crystal  symmetry  case  experimental value  functional  result
TlSe  P6₃/mmc, hexagonal  ε_biax = +1% in the (0001) plane  -  r²SCAN  out-of-plane strain normal to (0001) -0.899 %
LaAu2Si2  I4/mmm  -  volume = 19.15 Å³/atom (diffraction)  PET-MAD-S 1.6 (machine-learned potential)  atomic volume 19 A^3/atom